According to DFT-r2SCAN, potassium hexabromoosmate (space group Fm-3m, no. 225) has a mean atomic volume of 31 A^3/atom. Experimentally, it has a volume of 30.35 Å³/atom (diffraction).